{"formula": "A15 V3Si", "case": "under an applied pressure of 12 GPa", "xc": "PET-OMat-S (machine-learned potential)", "remark": "without LO-TO splitting", "highest zone-center phonon [cm⁻¹]": 381}
{"formula": "Cr2Tl", "sg": "#139", "case": "[001] axis strained by +1.5%, remaining dimensions unchanged", "xc": "DFT-PBEsol", "remark": "without LO-TO splitting", "highest zone-center phonon [cm⁻¹]": 331}
{"formula": "TaTi2VSi4", "sg": "Pmm2", "xc": "PET-OMAD-S (machine-learned potential)", "remark": "doubtful: it relaxed to a cell whose proportions differ from the given one's by over 8%; without LO-TO splitting", "highest zone-center phonon [cm⁻¹]": 419}
{"formula": "ZnSiN2", "sg": "#160", "case": "fixed ZnGeN2 cell", "xc": "DFT-PBE", "remark": "without LO-TO splitting", "highest zone-center phonon [cm⁻¹]": 909}
{"formula": "LiBiMoO6", "sg": "Imma", "xc": "PET-MAD-S 1.6+D3(BJ) (machine-learned potential)", "remark": "without LO-TO splitting", "highest zone-center phonon [cm⁻¹]": 927}
{"formula": "MoRu", "sg": "#187", "case": "+0.8% isotropic strain within the (0001) plane", "xc": "DFT (LDA)", "remark": "without LO-TO splitting", "highest zone-center phonon [cm⁻¹]": 173}
{"formula": "rock-salt BaS", "sg": "Fm-3m", "xc": "DFT-PBE", "remark": "without LO-TO splitting", "highest zone-center phonon [cm⁻¹]": 137, "observed": "highest zone-centre phonon 150 cm⁻¹ (infrared reflection TO mode)"}
{"formula": "PbHgS2", "sg": "#166", "xc": "DFT (LDA)", "remark": "without LO-TO splitting", "highest zone-center phonon [cm⁻¹]": 242}
{"formula": "SiP2O7", "sg": "#176", "case": "ε_biax = +3% in the (0001) plane, all other strains zero", "xc": "DFT-PBEsol", "remark": "without LO-TO splitting", "highest zone-center phonon [cm⁻¹]": 1228, "observed": "unstrained SiP2O7 (cubic, Pa-3): highest zone-centre phonon 1234 cm⁻¹ (polycrystal, Ag mode, Raman spectroscopy)"}
{"formula": "SnF2", "sg": "#92", "case": "[100] axis strained by +1.6%, remaining dimensions unchanged", "xc": "DFT-PBE", "remark": "without LO-TO splitting", "highest zone-center phonon [cm⁻¹]": 415}
{"formula": "ordered Ge0.125Si0.875", "sg": "#115", "case": "-3% isotropic strain within the (001) plane", "xc": "GFN1-xTB (tight binding)", "remark": "without LO-TO splitting", "highest zone-center phonon [cm⁻¹]": 462}
{"formula": "SnSi4C3Ge2", "sg": "#160", "xc": "GFN1-xTB (tight binding)", "remark": "without LO-TO splitting", "highest zone-center phonon [cm⁻¹]": 783}
{"formula": "ordered AlAs0.5Sb0.5", "sg": "#156", "xc": "DFT (LDA)", "remark": "without LO-TO splitting", "highest zone-center phonon [cm⁻¹]": 362}
{"formula": "CuPt-ordered GaAs0.5Sb0.5", "sg": "#160", "xc": "PBE+D3", "remark": "without LO-TO splitting", "highest zone-center phonon [cm⁻¹]": 248}
{"formula": "ordered GaP0.5As0.5", "sg": "#6", "xc": "PET-OMat-S (machine-learned potential)", "remark": "without LO-TO splitting", "highest zone-center phonon [cm⁻¹]": 347}
{"formula": "InGaP2", "sg": "P3m1", "case": "+1.6% biaxial strain in the (0001) plane, other dimensions held", "xc": "PET-OMat-S (machine-learned potential)", "remark": "without LO-TO splitting", "highest zone-center phonon [cm⁻¹]": 330, "observed": "unstrained InGaP2 (alloy, F-43m): highest zone-centre phonon 372 cm⁻¹ (infrared transmission)"}